First-principles data

| crystal | space group | system | experiment | functional | remark | highest zone-center phonon frequency [cm-1] |
|---|---|---|---|---|---|---|
| OsGa2 | I4/mmm | - | - | DFT (PBEsol) | without LO-TO splitting | 269 |
| beta-mercury sulfide | - | - | HgS (F-43m): highest zone-centre phonon = 177 cm⁻¹ (film, optical spectra) | DFT (r2SCAN) | without LO-TO splitting | 158 |
| CuAl3P2Se2 | P-4m2 | - | - | DFT (PBEsol) | without LO-TO splitting | 444 |
| VRu2Hg | Fm-3m | at a pressure of 10 GPa | - | hybrid DFT (HSE06) | without LO-TO splitting | 222 |
| ZrSn2S4Se2 | P3m1 | at a pressure of 4 GPa | - | r2SCAN+D3(BJ) | without LO-TO splitting | 366 |
| CuHg2GaTe3S | Cm | ε_biax = +3.6% in the (001) plane | - | N12 | without LO-TO splitting | 285 |
| Rb2SeCl4IBr | I4mm | ε_biax = +1.2% in the (110) plane | - | DFT (r2SCAN) | without LO-TO splitting | 263 |
| GaAlIn2NAs3 | Pmm2 | - | - | DFT (r2SCAN) | without LO-TO splitting | 506 |
| CuGeP2 | I-42d | (001) in-plane biaxial strain of +2%, no out-of-plane cell relaxation | - | PET-OMat-S (machine-learned potential) | without LO-TO splitting | 325 |
| Mg2Zn2STe3 | Pmm2 | under uniaxial strain of +2% in the [100] direction | - | DFT (PBEsol) | without LO-TO splitting | 336 |
| CrCo2In | Fm-3m | - | - | DFT (PBEsol) | without LO-TO splitting | 242 |
| CdI2-type silicon disulfide | P-3m1 | under uniaxial strain of -0.5% in the [11-20] direction | unstrained SiS2 (bulk chain structure of edge-sharing tetrahedra, Ibam): highest zone-centre phonon = 630 cm⁻¹ (Raman) | r2SCAN+D3(BJ) | without LO-TO splitting | 582 |
| Cd3Hg2SeTe4 | R3m | - | - | DFT (PBEsol) | without LO-TO splitting | 178 |
| iron diantimonide | I4/mcm | constrained to the FeBi2 lattice | unstrained FeSb2 (orthorhombic Pnnm): highest zone-centre phonon = 269.1 cm⁻¹ (single crystal, 295 K, infrared reflectance) | DFT (PBEsol) | without LO-TO splitting | 108 |
| MgHg6Se5Te2 | R3m | ε_biax = -0.8% in the (0001) plane | - | DFT (PBEsol) | without LO-TO splitting | 303 |
| LaYO2 | R-3m | at a pressure of 1.5 GPa | - | DFT (PBEsol) | without LO-TO splitting | 575 |
| WZ indium phosphide | - | (11-20) in-plane biaxial strain of -2.4%, no out-of-plane cell relaxation | unstrained InP (zinc blende (B3), F-43m): highest zone-centre phonon = 306.9 cm⁻¹ (confocal micro-Raman) | DFT (PBEsol) | without LO-TO splitting | 351 |
| CsAgH3 | I4/mmm | - | - | BEEF-vdW | without LO-TO splitting | 1700 |
| InAlWO6 | P-31c | ε_biax = +3% in the (0001) plane | - | DFT (PBEsol) | without LO-TO splitting | 779 |
| Cd3Zn3SeTe5 | P3m1 | under uniaxial strain of +2% in the [0001] direction | - | Stillinger-Weber (force field) | without LO-TO splitting | 288 |
| K2NaInI4 | P2/m | +0.75% uniaxial strain along [010] | - | DFT (r2SCAN) | without LO-TO splitting | 131 |
| PtIn2 | Fm-3m | +2.25% uniaxial strain along [110], other dimensions held | - | hybrid DFT (HSE06) | without LO-TO splitting | 134 |
| SrTaNO2 | P4mm | - | - | DFT (PBEsol) | without LO-TO splitting | 707 |
| CsLi2As | R-3m | - | - | DFT (PBEsol) | without LO-TO splitting | 431 |
| Pb2STe | R-3m | at 2 GPa | - | r2SCAN+rVV10 | without LO-TO splitting | 179 |
| H2AlCl5 | P1 | - | - | DFT (LDA) | without LO-TO splitting | 2317 |
| Cs4Na4PoTe3 | I4mm | - | - | PET-MAD-S 1.6 (machine-learned potential) | without LO-TO splitting | 181 |
| In3Al2AsSb4 | R3m | +2% biaxial strain in the (10-10) plane, other dimensions held | - | SevenNet-0 (machine-learned potential) | without LO-TO splitting | 286 |
| Ba2PtGa | R3m | - | - | DFT (PBEsol) | without LO-TO splitting | 177 |
| Ag2Ga2S3Te | C2 | -0.75% biaxial strain in the (010) plane | - | DFT (PBEsol) | without LO-TO splitting | 340 |
| BePbZn2S4 | I-42m | constrained to the BeHgZn2S4 lattice | - | hybrid DFT (HSE06) | without LO-TO splitting | 581 |
| Ti2VMoN2 | Imm2 | -1% uniaxial strain along [001] | - | MACE-MPA-0 (machine-learned potential) | without LO-TO splitting | 582 |